{"formula": "KHO", "sg": "P21", "xc": "DFT-LDA", "theoretical band gap [eV]": 3.65}
{"formula": "trigonal Mg2SiO4", "sg": "P-3m1", "case": "+1% equibiaxial strain in (0001)", "experiment": "unstrained Mg2SiO4 (forsterite, Pnma): band gap 8.8 eV", "xc": "HSE06 hybrid DFT", "theoretical band gap [eV]": 6.58}
{"formula": "tetragonal AgGaGeSe4", "sg": "I-4", "experiment": "AgGaGeSe4 (tetragonal): band gap 2.27 eV", "xc": "DFT-LDA", "theoretical band gap [eV]": 0.94}
{"formula": "WPt4Al3", "sg": "P4/mmm", "xc": "DFT (PBEsol)", "theoretical band gap [eV]": 0.00}
{"formula": "tetragonal SiO2", "sg": "I-42d", "case": "+2% [110] uniaxial strain", "experiment": "unstrained SiO2 (phase not stated): band gap 9.0 eV (indirect)", "xc": "HISS", "theoretical band gap [eV]": 8.43}
{"formula": "triclinic MgBi4O8", "sg": "P-1", "case": "+2% (001) biaxial strain, out-of-plane dimension fixed", "xc": "HSE06 hybrid DFT", "theoretical band gap [eV]": 1.95}
{"formula": "tetragonal MgZrZn", "sg": "P4/nmm", "xc": "AM05", "theoretical band gap [eV]": 0.00}
{"formula": "Ba3V2O8", "sg": "R-3m", "case": "+1.5% uniaxial strain along [1-100], other dimensions held", "experiment": "unstrained Ba3V2O8 (R-3m): optical gap 3.57 eV (powder, diffuse reflectance edge)", "xc": "r2SCAN+D3(BJ)-ATM+SOC", "theoretical band gap [eV]": 4.17}
{"formula": "CoPdNi4", "sg": "P2/m", "xc": "DFT-LDA", "theoretical band gap [eV]": 0.00}
{"formula": "monoclinic Sb4Al4P3As5", "sg": "Cm", "xc": "PBE0", "theoretical band gap [eV]": 0.99}
{"formula": "orthorhombic Hf6TeSe3", "sg": "Amm2", "xc": "HSE06 hybrid DFT", "theoretical band gap [eV]": 0.00}
{"formula": "ideal beta-cristobalite GeO2", "experiment": "GeO2 (rutile, P42/mnm): band gap 4.68 eV", "xc": "GW (G0W0 from r2SCAN)", "theoretical band gap [eV]": 6.71}